## LiSc2O3 in Cmmm, (110) surface
r²SCAN results
surface energy per unit area: 1.35 J/m^2

## ordered AlAs$_{0.5}$P$_{0.5}$ in P$\bar{4}$m2, no. 115
r²SCAN results
lattice thermal conductivity along the a axis at 300 K from the Boltzmann transport equation with r2SCAN: 69.50 W/m·K
κ$_{lat}$,b (300 K, BTE, r2SCAN): 69.50 W/m·K
lattice thermal conductivity κ$_{L}$ in the c direction at 300 K from the phonon BTE with the r2SCAN functional: 54.16 W/m·K
κ-weighted median phonon MFP (r2SCAN, BTE, 300 K): 437.4 nm
average LTC at 300 K excluding isotope scattering, from r2SCAN Boltzmann transport calculations: 64.38 W/m·K
proportion of heat-carrying phonon scattering due to four-phonon interactions in an r2SCAN BTE calculation at 300 K: 7.6 %

## L21 MgNi$_{2}$Sn
Meep, on r2SCAN results
dense L/S contrast of the mask: 92.4 %
reticle-induced offset in best focus between two pitches: 8.0 nm

## calcite-type ScBO3 in R-3c
r²SCAN results
lattice thermal conductivity along the a axis at 300 K from the Boltzmann transport equation with r2SCAN: 18.33 W/m·K
κ$_{lat}$,b (300 K, BTE, r2SCAN): 18.33 W/m·K
lattice thermal conductivity κ$_{L}$ in the c direction at 300 K from the phonon BTE with the r2SCAN functional: 17.16 W/m·K
κ-weighted median phonon MFP (r2SCAN, BTE, 300 K): 32.7 nm
average LTC at 300 K excluding isotope scattering, from r2SCAN Boltzmann transport calculations: 18.13 W/m·K
proportion of heat-carrying phonon scattering due to four-phonon interactions in an r2SCAN BTE calculation at 300 K: 4.8 %
experimental value: thermal conductivity 23 W/(m K) (along c, 300 K, absolute steady-state longitudinal heat flow)